Calculations on Ga2AsSb (R3m, No. 160) with DFT (PBE) yield a formation enthalpy of -0.23 eV atom⁻¹.
With DFT (PBE), we obtain for HfSiC2 (P3m1, No. 156) (uniaxially strained by +2% along [0001]) a direction-averaged hole mass m_h (harmonic mean) of 0.581 mₑ.
Calculations on cubic trilithium bismuthide with revPBE yield a direction-averaged hole mass m_h (harmonic mean) of 0.222 mₑ.
As measured, unstrained AlN (hexagonal, P63mc) has a static permittivity of 9.1. Calculations on layered hexagonal aluminium nitride (+0.75% (10-10) biaxial strain) with DFT (PBE) yield a static dielectric constant ε_0 of 48.2.
When GeO2 (P42/mnm) is measured, the volume is 9.20 Å³/atom (diffraction). Calculations on GeO2 (C2/c) with PET-OMat-S (machine-learned potential) yield a mean atomic volume of 16.6 A^3/atom.
When CoCO3 (R-3c) is measured, the volume is 9.39 Å³/atom (diffraction). With MACE-MPA-0 (machine-learned potential), we obtain for CoCO3 (cobalt(II) carbonate) (R-3c, No. 167) a mean atomic volume of 9.8 A^3/atom.
Calculations on NiAs-type PtSn (uniaxially strained by -1% along [11-20]) with optB88-vdW yield a N(E) within ~0.2 eV of E_F of 0.411 states/eV per atom, a mean Fermi speed of 8.919 10⁵ m/s, a ΔE vs. the undeformed cell of 0.603 meV atom⁻¹ and an applied uniaxial stress (σ > 0 for tension) of -0.919 GPa.
Calculations on NbV (Pm-3m, No. 221) with DFT-LDA (remark: doubtful) yield a maximum site-projected spin moment of 0.000 Bohr magnetons.